H3F2 (space group P1) / HSE06+D3(BJ) / volume per atom: 12.8 Å³/atom
NbFeNiSi2 (space group I-4m2) / MACE-MPA-0 (machine-learned potential) / volume per atom: 12.9 Å³/atom
ordered LiGaSe₀.₅S₀.₅Te (space group P1, no. 1) / PET-OMAD-S+D3(BJ) (machine-learned potential) / volume per atom: 23.8 Å³/atom
orthorhombic bismuth sulphide, (100) plane strained biaxially by -0.75% / r²SCAN+D3(BJ) / volume per atom: 24.8 Å³/atom; vs measured: unstrained Bi2S3 (Pnma): volume = 24.91 Å³/atom (diffraction)
ordered SrAl₁.₅Ga₀.₅S₂Se₂ (space group Pm, no. 6) / DFT-PBEsol / volume per atom: 24.5 Å³/atom
B2NP (space group P3m1) / HSEsol / volume per atom: 8.6 Å³/atom
La₂CuAu (space group Amm2, no. 38) / PET-MAD-S 1.6 (machine-learned potential) / volume per atom: 26.2 Å³/atom
Zn₂HfO₄ (space group Imma, no. 74) / hybrid DFT (HSE06) / volume per atom: 11.8 Å³/atom
CsC (space group Immm, no. 71) / hybrid DFT (HSE06) / volume per atom: 35.6 Å³/atom
Mg₃Hg₃Se₅Te (space group P3m1, no. 156) / vdW-DF3-opt1 / volume per atom: 28.7 Å³/atom
Sn2Sb2Te5 (space group P-3m1) / r²SCAN+rVV10 / volume per atom: 32.3 Å³/atom
Ir₅RhSi₄ (space group C2/m, no. 12) / PET-OMat-S (machine-learned potential) / volume per atom: 14.4 Å³/atom
CaCd₄Se₄Te (space group Cm, no. 8) / DFT-PBEsol / volume per atom: 24.0 Å³/atom
ZnIn2Cl4 (space group C2/m) / r²SCAN+rVV10 / volume per atom: 25.2 Å³/atom
Ta3Mn3Ir3Al2Tl (space group Imm2), -0.75% biaxial strain in the (001) plane / PET-OMat-S (machine-learned potential) / volume per atom: 14.8 Å³/atom
L11 PtPd / EAM (force field) / volume per atom: 14.7 Å³/atom
CsCl-type zirconium cobalt / optB86b-vdW (remark: not the ground state) / volume per atom: 15.7 Å³/atom; vs measured: volume = 16.09 Å³/atom (diffraction)
In2BAlSb4 (space group Pm) / DFT (LDA) / volume per atom: 28.0 Å³/atom
Y₃Ru₂Ni (space group P4/mmm, no. 123) / DFT (LDA) / volume per atom: 18.2 Å³/atom
Hf₅ZrGa₃N₃ (space group Cm, no. 8) / DFT (r2SCAN) / volume per atom: 15.5 Å³/atom
Mo₃ZrSe₈ (space group P3̄m1, no. 164) / r²SCAN+rVV10 / volume per atom: 21.5 Å³/atom
zinc orthogermanate (space group I4̄2d, no. 122) / DFT-PBEsol / volume per atom: 12.0 Å³/atom; vs measured: Zn2GeO4 (R-3): volume = 13.41 Å³/atom (diffraction)
coesite (silicon(IV) oxide), (100) plane strained biaxially by -1.2% / BKS (force field) / volume per atom: 11.4 Å³/atom; vs measured: unstrained SiO2 (C2/c): volume = 11.39 Å³/atom (diffraction)
antifluorite dimagnesium silicide, [111] axis strained uniaxially by -1% / vdW-DF-C09 / volume per atom: 21.4 Å³/atom; vs measured: unstrained Mg2Si (Fm-3m): volume = 21.22 Å³/atom (diffraction)
LaIr₂B₂C (space group I4/mmm, no. 139) / MS-PBEl / volume per atom: 13.0 Å³/atom
Nb5In3 (space group Cmmm) / hybrid DFT (HSE06) / volume per atom: 18.9 Å³/atom
Sr2AuSb (space group Fm-3m) / DFT-PBEsol / volume per atom: 29.3 Å³/atom
PrPdSn (space group P6̄2m, no. 189) / DFT (r2SCAN) / volume per atom: 23.2 Å³/atom; vs measured: PrPdSn (Pnma): volume = 23.26 Å³/atom (diffraction)
NiAs-type SnCu, (0001) plane strained biaxially by +1% / HISS / volume per atom: 19.0 Å³/atom; vs measured: unstrained SnCu (P63/mmc): volume = 19.33 Å³/atom (diffraction)
Cu3Au-type SnPt₃ / DFT (LDA) / volume per atom: 15.8 Å³/atom; vs measured: volume = 16.00 Å³/atom (diffraction)
ordered InP₀.₄Sb₀.₆ (space group Imm2, no. 44) / DFT (r2SCAN) / volume per atom: 31.1 Å³/atom
TaAl₄ (space group R3̄m, no. 166) / hybrid DFT (HSE06) / volume per atom: 16.8 Å³/atom